DFT results

With r²SCAN, we obtain for AlB2-type ScB2 (P6/mmm) a K0 of 196 GPa. In the lab, it shows a bulk modulus of 196 GPa (powder, high-pressure X-ray diffraction).